Compound, Space group, System, Theory, Result, experiment
orthorhombic ordered Ge1.5Si1.5N4, Imm2, "biaxially strained by +2.25% in the (100) plane, cell otherwise fixed", DFT-PBE, "hole mass (harmonic mean over directions) 0.783 m_e; energy relative to the unstrained cell 17.93 meV/atom; mean in-plane stress, positive in tension 13.20 GPa", -
hexagonal sodium arsenide, P63/mmc, -, CHGNet 0.3.0 (machine-learned potential), volume 25.6 Å³/atom, volume = 25.17 Å³/atom (diffraction)